Simulation summary

When Cu₃NbSe₂S₂ [Cmm2] (+1% equibiaxial strain in (001)) is calculated with GLLB-SC, the m_h* (harmonic average over directions) is 0.669 m0.
When ZrTaWSi6 [P2] is calculated with rSCAN, the calculated band gap is 0.00 eV.
We ran PET-OMat-S (machine-learned potential) on CsMgBr3 [P63/mmc] and found that its cell volume per atom is 35.1 Å³/atom.
We ran GGA-PBE on Ti₂Cd [I4/mmm] and found that its formation energy per atom is -0.07 eV/atom.
We ran r²SCAN on MnS₂ [Pnnm] (+1.5% strain along the [100] axis, no transverse cell relaxation) (remark: doubtful) and found that its DOS near E_F (about ±0.2 eV) is 0.205 states/eV per atom.
When MoVTe4 [P-6m2] (+0.75% biaxial strain in the (0001) plane) is calculated with GGA-PBEsol, the magnetic moment is 0.14 μ_B/atom.
When a sheet of BiSbSe3 (+2% uniaxial strain along a shortest lattice vector, other dimensions held) is calculated with HSE06@PBE, the calculated E_g (direct) is 1.455 eV.
When BiSbO4 [Pnna] (at 5 GPa) is calculated with GGA-PBEsol, the cell volume per atom is 13.0 Å³/atom. When BiSbO4 (C2/c) at ambient pressure is measured, the volume is 12.86 Å³/atom (293 K, diffraction).
When SnMoS₄ [P-6m2] is calculated with MACE-MPA-0+D3(BJ) (machine-learned potential), the Voigt–Reuss–Hill shear modulus is 29.42 GPa, the VRH Young's modulus is 75.77 GPa, the elastic constant C11 is 169.3 GPa, the elastic constant C12 is 53.75 GPa, the elastic constant C13 is 7.99 GPa and the elastic constant C33 is 94.85 GPa.
We ran GGA-PBEsol on pyrite-type TiO₂ [Pa-3] and found that its B_0 is 262 GPa. When TiO2 (rutile, P42/mnm) is measured, the bulk modulus is 216 GPa (298 K).
We ran LDA on a nanosheet of Zr₂VWSe₈ (cell parameters taken from Zr₂VWS₈) and found that its DOS near E_F (about ±0.2 eV) is 0.638 states/eV per atom and its electron spin polarization in an energy window around E_F is 18.46 %.
When Cd3PbS4 [Amm2] is calculated with GGA-PBEsol, the formation energy per atom is -0.50 eV/atom.
When CdPtH₆ [R-3] (at 6 GPa) is calculated with LDA, the CBM effective mass is 0.41 m0.
We ran r²SCAN on Mg₅ZnSe₆ [P4/mmm] (remark: without LO-TO splitting) and found that its top zone-centre optical mode is 281 1/cm.
We ran GGA-PBE on a nanosheet of V₂O₅ (-1.2% uniaxial strain along the shortest lattice vector) and found that its calculated band gap is 2.16 eV.
When PbZn₅STe₅ [P3m1] is calculated with GGA-PBEsol, the formation energy per atom is -0.36 eV/atom.
When FeCoNi₂ [R-3m] is calculated with PET-OMat-S (machine-learned potential), the B_0 is 171 GPa.
When CsSnCl₃ [Pm-3m] (cell parameters taken from CsGeCl₃) is calculated with GGA-PBEsol, the mean nearest-neighbor separation is 2.817 angstrom and the average nearest-neighbor distance at the 6-coordinate Sn site is 2.601 angstrom.
When LaTiO3 [P3m1] is calculated with HSEsol, the maximum local spin moment is 0.676 μ_B. Measurements on LaTiO3 (orthorhombic distorted perovskite, Pnma) find an ordered moment of 0.45 μB (for Ti).
We ran LDA on BaSrTi₂O₆ [P4/mmm] ((001) plane strained biaxially by +3%, remaining dimensions unchanged) (remark: doubtful) and found that its m_h* (harmonic average over directions) is 1.165 m0.
We ran RPBE on Mn₃O₂F₄ [Pmn2₁] and found that its magnetic moment is 1.44 μ_B/atom.
When PbSi₅ [P3m1] ([0001] axis strained uniaxially by +1.2%) is calculated with LDA, the DOS near E_F (about ±0.2 eV) is 0.174 states/eV per atom.
We ran HSE06@PBE on a nanosheet of AsSbSTe₂ (both in-plane lattice constants changed by +1.5%) (remark: doubtful: the k-points may have missed a band edge, or a crossing of bands) and found that its calculated band gap is 1.31 eV.
We ran GGA-PBE on BaPt₅ [P6/mmm] (-1.5% equibiaxial strain in (0001)) and found that its DOS near E_F (about ±0.2 eV) is 0.655 states/eV per atom, its strain energy E_s is 6.360 meV per atom and its mean in-plane stress σ_∥ (positive = tensile) is -3.350 GPa.
When SnAl2 [Immm] (-1.6% biaxial strain in the (010) plane) is calculated with PBE+SOC, the DOS near E_F (about ±0.2 eV) is 0.449 states/eV per atom and the mean Fermi speed is 13.92 10⁵ m/s.
When Hf₂ZrC₃ [I4/mmm] is calculated with optB88-vdW, the calculated band gap is 0.00 eV.
When Mg2SnSiN4 [I-4] (-0.8% uniaxial strain along [001]) is calculated with PET-OMAD-S+D3(BJ) (machine-learned potential), the strain energy E_s is 0.097 meV per atom and the stress along the uniaxial loading direction (positive for tension) is -0.318 GPa.
When SrCdAsCl [Pmm2] is calculated with GGA-PBEsol (remark: without LO-TO splitting), the top zone-centre optical mode is 211 1/cm.
We ran LDA on TaV₂N₃ [P-6m2] and found that its D_calc is 10.00 g/cm^3, its mean nearest-neighbor separation is 2.076 angstrom, its cell length a is 2.780 angstrom, its cell parameter along the c axis is 8.054 angstrom and its average nearest-neighbor distance at the 6-coordinate V site is 2.058 angstrom.
When V₂NP [R-3m] is calculated with rev-vdW-DF2, the DOS near E_F (about ±0.2 eV) is 0.689 states/eV per atom and the mean Fermi speed is 2.586 10⁵ m/s.
When WHfSe₂Te₂ [P-6m2] is calculated with SCAN (remark: doubtful: it includes the strain energy of another functional's geometry), the formation energy per atom is -0.46 eV/atom.
When a nanosheet of WMoTe₄ is calculated with GGA-PBEsol, the electron affinity χ is 3.67 eV.